DFT results

Hf3GeO8 [P-43m], neutral interstitial F atom (F_i), 24-atom simulation cell / HSE06 / calculated widest gap near the Fermi level: 5.367 eV / calculated gap between filled and empty levels: 0.000 eV / net spin moment of the cell: 0.991 μB / largest spin moment on one atom: 0.115 μB
TiFe [Pm-3m] / r2SCAN+rVV10 / density of states within about 0.2 eV of the Fermi level: 0.202 states/eV per atom / mean Fermi velocity: 5.309 10⁵ m/s
SmSI-type hafnium nitride chloride, neutral interstitial F atom (F_i), 24-atom simulation cell / LDA / net spin moment of the cell: 0.969 μB / largest spin moment on one atom: 0.402 μB
Ti3Nb [I4/mmm], (100) face, film thickness 3.9 Å / PBEsol / work function: 4.2 eV
ordered Cd0.5Zn0.5Te [P3m1], (11-20) face, film thickness 6.8 Å / PBE+D3(BJ) / ionization potential: 5.5 eV
RuNiSi4 [P4/mmm], (101) face, film thickness 12.7 Å / PBEsol / mean distance to the nearest neighbour: 2.312 Å / distance between the film's outermost nuclei: 10.78 Å / shortest distance between two atoms: 2.264 Å
breithauptite (NiSb) [P63/mmc], (11-20) surface, 5.9 Å film / r2SCAN+rVV10 / work function: 4.7 eV
ferroelectric lithium tantalate, (11-20) face, film thickness 10.3 Å / HSE06@PBE / calculated smallest direct gap: 5.311 eV [expt.: bulk LiTaO3 (R3c): smallest direct gap = 4.9 eV (298 K)]
rhombohedral nickel carbide, (10-10) face, film thickness 5.2 Å / LDA (remark: doubtful: it includes the strain energy of another functional's geometry) / surface energy: 3.0 J/m2
ordered Hf0.75Ti0.25S2 [P2/m], 2D form, 2-layer slab / r2SCAN+D3(BJ) / mean distance to the nearest neighbour: 2.489 Å / height between the outermost atoms: 8.791 Å / mean spacing of the layers: 5.857 Å
ordered Al0.75Ga0.25N [Pm-3m], neutral vacancy on the Ga sublattice (V_Ga), 32-atom simulation cell / LDA (remark: doubtful: the moment doesn't fit the electron count, so bands are partly filled on this k-mesh) / calculated widest gap near the Fermi level: 3.183 eV / calculated gap between filled and empty levels: 0.000 eV [expt.: Al0.75Ga0.25N (alloy, wurtzite, P63mc): band gap = 5.25 eV (film, 300 K, deep-UV photoluminescence)]
ordered W0.5Mo0.5Si2, (010)-oriented film, ~8 Å slab cut parallel to the {001} planes of the tetragonal parent structure / RPBE / work function: 4.3 eV
ordered ZnSe0.75S0.25 [P-43m] / Stillinger-Weber (force field) / highest zone-centre vibration of the computed cell: 422.7 cm⁻¹ / energy of mixing from ZnS and ZnSe in the F-43m structure: 5.828 meV/atom
kyanite (Al2SiO5), vanadium at the Si position (site 2 of 2), site fraction 1/4 / PBEsol / net spin moment of the cell: 0.999 μB / largest spin moment on one atom: 0.917 μB
Y2TeO6 [R-3], (10-11) face, film thickness 14.7 Å / HSE06@PBE / electron affinity: 2.6 eV
B2 KCl [Pm-3m], (110) surface, 16.3 Å film / HSE06@PBE / calculated band gap: 5.5 eV [expt.: bulk KCl (NaCl type, Fm-3m): band gap = 8.5 eV]